Simulation summary

Task: estimate the PW91 result for MoNb in Cmmm.
Answer: volume 16.9 Å³/atom

Q: What does PBE give for ScInN2 in C2/m (+1.6% uniaxial strain along [001])?
A: The theoretical band gap is 1.04 eV.

Task: estimate the PET-OMat-S (machine-learned potential) result for BaSrMg4 in P63mc.
Answer: formation energy -0.09 eV/atom

Q: What does HSE06@PBE give for SnZnO2 in P4mm?
A: The theoretical band gap is 2.23 eV.

Task: estimate the LDA result for a 2D sheet of In4Se3S (both in-plane lattice constants changed by +4%).
Answer: theoretical band gap 0.67 eV

Q: What does PBE+D3(BJ) give for Sn5MgO6 in Cm?
A: The formation energy is -1.52 eV/atom.

Q: What does Stillinger-Weber (force field) give for Zn2SSe in P3m1?
A: The volume is 21.4 Å³/atom.

Q: What does PBE give for orthorhombic NiGe (+2% biaxial strain parallel to (001)) (remark: doubtful)?
A: The energy relative to the unstrained cell is 7.398 meV/atom.

Q: What does SevenNet-0 (machine-learned potential) give for Mg6Zn2Te7Se in Imm2 (-0.75% biaxial strain in the (001) plane)?
A: The volume is 26.0 Å³/atom.

Task: estimate the PET-MAD-S 1.6 (machine-learned potential) result for GaSb in I-4m2 ([110] axis strained by -2.25%, remaining dimensions unchanged).
Answer: lowest optical phonon at the zone centre (negative if imaginary) 75.71 cm⁻¹

Task: estimate the PBE0@PBE result for Rb3Cl2Br in P-3m1 (using the Cs3Cl2Br cell parameters).
Answer: theoretical smallest direct gap 6.039 eV

Task: estimate the PET-OMat-S (machine-learned potential) result for Co2Pt2GeSi3 in Pm.
Answer: shear modulus (Hill average) 73.90 GPa and Young's modulus (Hill average) 193.8 GPa

In experiments on FeAgCs2Cl6 (Fm-3m), the ordered moment is 3.5 μB (for Fe, 1.5 K, neutron powder diffraction).
Task: estimate the PBEsol result for FeAgCs2Cl6 in P4/mmm.
Answer: largest spin moment on one atom 3.720 μB

Q: What does MACE-MPA-0 (machine-learned potential) give for ScGaO3 in R32 (R32 order with 12% unlike pairs)?
A: The shear modulus (Hill average) is 76.18 GPa, the Young's modulus (Hill average) is 200.3 GPa, the highest zone-centre vibration of the computed cell is 667.4 cm⁻¹, the energy relative to the R3c order is 7.225 meV/atom, the Poisson's ratio (Hill average) is 0.315 and the longitudinal speed of sound in a polycrystal is 7.569 km/s.

As measured, unstrained TiO2 (anatase, I41/amd) has a hole mass of 0.8 m_e (298 K).
Q: What does PBEsol give for rutile TiO2 in P42/mnm (+4.5% shear strain between [001] and [100])?
A: The hole mass (harmonic mean over directions) is 3.200 m_e, the energy relative to the unstrained cell is 7.805 meV/atom and the shear stress is 5.372 GPa.

Task: estimate the PBE result for SnTaBa2O6 in P4/mmm ((001) biaxial strain, ε∥ = +4.5%, ε⊥ = 0) (remark: doubtful).
Answer: density of states within about 0.4 eV of the Fermi level 0.162 states/eV per atom

In the lab, unstrained Sb2Se3 (orthorhombic, Pnma) shows a band gap of 1.2 eV.
Q: What does HSE06@PBE give for orthorhombic Sb2Se3 (-2.25% biaxial strain parallel to (100)) (remark: doubtful: the k-points may have missed a band edge, or a crossing of bands)?
A: The theoretical band gap is 1.27 eV.

In the lab, unstrained Y2O3 (cubic, Ia-3) shows a band gap of 5.6 eV.
Task: estimate the HSE06@PBE result for A-type Y2O3 (+0.5% biaxial strain parallel to (0001)).
Answer: theoretical smallest direct gap 6.062 eV

Task: estimate the AM05 result for Al2CuRh in P4/mmm.
Answer: density of states within about 0.2 eV of the Fermi level 0.295 states/eV per atom and mean Fermi velocity 7.144 10⁵ m/s

Q: What does MACE-MPA-0 (machine-learned potential) give for Al2Ti4HfN7 in R3m?
A: The formation energy is -1.56 eV/atom.

Q: What does PBE give for GaIn3 in Cmmm ((100) biaxial strain, ε∥ = -4.5%, ε⊥ = 0) (remark: doubtful)?
A: The mean Fermi velocity is 11.71 10⁵ m/s.

In the lab, unstrained SnCs2Cl6 (vacancy-ordered double perovskite, Fm-3m) shows a band gap of 3.9 eV.
Task: estimate the GW (G0W0 from PBE) result for vacancy-ordered double perovskite SnCs2Cl6 in Fm-3m (+2% biaxial strain parallel to (001)).
Answer: theoretical band gap 5.28 eV

In experiments on SnCo2Ti (Fm-3m), the saturation moment per atom is 0.4875 μB (L2_1 full Heusler).
Q: What does PBE give for Heusler SnCo2Ti in Fm-3m?
A: The net magnetic moment is 0.50 μB/atom.

Q: What does HSE06 give for ScInO3 in P63/mmc?
A: The theoretical smallest direct gap is 3.978 eV.

Q: What does PBE give for a 2D sheet of Ga3Al5Te4Se4 (remark: doubtful)?
A: The ionization energy is 5.02 eV.

Task: estimate the PET-MAD-S 1.6 (machine-learned potential) result for a 2D sheet of ZrYCl2 (remark: without LO-TO splitting).
Answer: highest zone-center phonon frequency 299 cm-1

Q: What does HSE06 give for Mg7S6Se in Imm2?
A: The theoretical band gap is 3.99 eV.

Task: estimate the PBEsol result for L12 Cu3Pd.
Answer: formation energy -0.10 eV/atom

Task: estimate the r²SCAN+D3(BJ) result for demicheleite-(Cl) (BiSCl) in Pnma.
Answer: mean electron effective mass 0.66 m_e

Task: estimate the PBE result for Pt3Co3Fe2 in P-4m2 (using the Fe2Co3Ni3 cell parameters).
Answer: net magnetic moment 1.20 μB/atom

Task: estimate the rVV10 result for Pb3BrI5 in P3m1.
Answer: hole mass (harmonic mean over directions) 0.818 m_e, shear modulus (Hill average) 7.20 GPa, Young's modulus (Hill average) 18.98 GPa, elastic constant C11 27.50 GPa and elastic constant C12 12.78 GPa

Q: What does PBE give for WMoO5 in I4mm (under 20 GPa)?
A: The change in volume is -23.75 %.